DFT results

Formula  Space group  System  lab value  Functional  Remark  Volume [A^3/atom]
Pb$_2$SO  Pmma  -  -  N12  -  21
UFeSn  P-62m  -  -  r2SCAN meta-GGA  doubtful  20
YPt$_2$Sn  P6$_3$/mmc  -  -  r2SCAN meta-GGA  -  20
LaSi$_3$  Pm$\bar{3}$m  -  -  HSE06 hybrid DFT  -  20
Yb$_2$CN$_2$O$_2$  P$\bar{3}$m1  -  -  SevenNet-0 (machine-learned potential)  -  14
HfSnS2Te2  P-3m1  -  -  r²SCAN+D3(BJ)  -  26
YInCO  P63mc  -  -  SevenNet-l3i5 (machine-learned potential)  -  16
NbZn$_2$Co  P4/mmm  -  -  HSE06 hybrid DFT  -  14
MgCd$_3$SSe$_3$  P3m1  -  -  r2SCAN meta-GGA  -  27
TaW$_2$Ti$_4$V$_2$  C2/m  -  -  MACE-MPA-0 (machine-learned potential)  -  16
YTaO$_4$  P2$_1$  -  YTaO4 (P2/c): volume = 12.21 Å³/atom (diffraction)  GGA-PBEsol  -  12
CoPt$_7$  Fm$\bar{3}$m  magnetic moments reversed on every other (111) plane  -  r2SCAN meta-GGA  -  15
CdZn7Se8  P3m1  -  -  MACE-MPA-0 (machine-learned potential)  -  25
Ta$_5$Au$_7$  C2/m  -  -  MACE-MPA-0 (machine-learned potential)  -  17
Ca3SO6  R-3  -  -  DFT-LDA  -  11
MgTiPd$_4$  Cmmm  -  -  r²SCAN+SOC  -  15